Simulation summary

- hcp Ir (P63/mmc): PET-MAD-S 1.6 (machine-learned potential) shear modulus (Hill average) 141.6 GPa, Young's modulus (Hill average) 363.5 GPa, elastic constant C11 513.8 GPa, elastic constant C12 146.0 GPa, elastic constant C13 169.8 GPa, elastic constant C33 518.9 GPa [expt.: Ir (Fm-3m): Young's modulus 510 GPa (298 K, annealed); Ir (fcc, Fm-3m): shear modulus 209 GPa]
- cubic perovskite MnCsF3: PBE+U (remark: not the ground state) shear modulus (Hill average) 29.40 GPa, Young's modulus (Hill average) 75.60 GPa, elastic constant C11 94.26 GPa, elastic constant C12 41.06 GPa, elastic constant C44 31.43 GPa, largest spin moment on one atom 4.692 μB [expt.: ordered moment 4.77 μB (for Mn, 10 K, neutron powder diffraction)]